Calculated properties

[GGA-PBEsol] ordered In0.75Al0.25P (R-3m, #166), ε_[0001] = -1.5%, uniaxial: calculated energy gap = 0.00 eV [experiment: In0.75Al0.25P (alloy, P63mc): band gap 2.05 eV (nanostructure, 300 K, cathodoluminescence)]